HSE06 hybrid DFT predicts that O2 S1 Sb1 Zr4 in P-6m2 (in the unit cell of Zr4C2SbS) has a calculated bandgap of 0.00 eV.
r2SCAN+rVV10 predicts that Al6 La1 Mn1 in P4/mmm (ferromagnetic (110) planes stacked antiferromagnetically) has a calculated bandgap of 0.00 eV.
HSE06 hybrid DFT gives Ca1 P1 Pd1 in P6_3/mmc (in the unit cell of SrPdP) a calculated bandgap of 0.00 eV.
Measurements on Cd1 Mo1 O6 Te1 (tetragonal, P-421m) find a band gap of 3.59 eV. GW (G₀W₀@r2SCAN) predicts that Cd1 Mo1 O6 Te1 in P2_12_12 has a calculated bandgap of 4.81 eV.
HSE06 hybrid DFT gives Sn3HfSSe7 in Cm (-0.5% uniaxial strain along [010]) a calculated bandgap of 0.51 eV.
HSE06 hybrid DFT predicts that O5 Sr4 Zn1 in I4/m has a calculated bandgap of 4.03 eV.
DFT-LDA predicts that MgGaF5 in P-1 has a calculated bandgap of 4.19 eV.
mTASK gives NbMo2S3Se3 in Cm a calculated bandgap of 0.00 eV.
HSE06 hybrid DFT predicts that Ca4AsSe2Cl in I4/mmm has a calculated bandgap of 2.34 eV.
HSE06 hybrid DFT gives Bi1 Hg1 P1 in R3m a calculated bandgap of 0.00 eV.
r2SCAN meta-GGA gives Co5 Ni1 Pt2 in R3m a calculated bandgap of 0.00 eV.
rev-vdW-DF2 predicts that SiCl3At in Pmn21 has a calculated bandgap of 3.24 eV.
HISS gives copper metavanadate (CuV2O6) in P-1 (ε_[001] = -2%, uniaxial) a calculated bandgap of 4.36 eV.
PBEsol+DMFT gives Co1 Fe1 Ni2 in I4/mmm ((001) biaxial strain, ε = +2.4%) a calculated bandgap of 0.00 eV.
In the lab, unstrained ZnTa2O6 (Pbcn) shows a band gap of 4.36 eV. DFT (PBEsol) gives zinc tantalate (ZnTa2O6) in C2 (ε_biax = +2.4% in the (001) plane, all other strains zero) a calculated bandgap of 3.58 eV.
HSE06 hybrid DFT gives Ta3W in Immm a calculated bandgap of 0.00 eV.
HSE06 hybrid DFT predicts that Pt3Se4Te2 in Cm (at 4.5 GPa) has a calculated bandgap of 0.00 eV.
As measured, unstrained CdO (Fm-3m) has a band gap of 0.84 eV (100 K, thermoreflectance). DFT (PBEsol) predicts that cadmium oxide (CdO) in Fm-3m (ε_biax = +2% in the (001) plane, all other strains zero) has a calculated bandgap of 0.00 eV.
Experimentally, Kr (solid) has a band gap of 11.6 eV (ionization to conduction band bottom). DSH gives krypton (Kr) in P6_3/mmc a calculated bandgap of 12.47 eV.
vdW-DF gives Re1 S2 Se1 Sn1 Te1 in Cm (ε_biax = +3% in the (010) plane, all other strains zero) a calculated bandgap of 0.00 eV.
vdW-DF2 gives Al3 Cu1 Li1 Ni1 Zr3 in P-62c a calculated bandgap of 0.00 eV.
DFT (PBEsol) gives Y3GaSe2 in C2/m (remark: doubtful: it relaxed to a cell whose proportions differ from the given one's by over 8%) a calculated bandgap of 0.00 eV.
HSE06 hybrid DFT gives V2Mo2Se3Te5 in Cm (at 8 GPa) a calculated bandgap of 0.00 eV.
HSE06+D3(BJ) predicts that S7 Sn3 Te1 Ti1 in Pm has a calculated bandgap of 0.00 eV.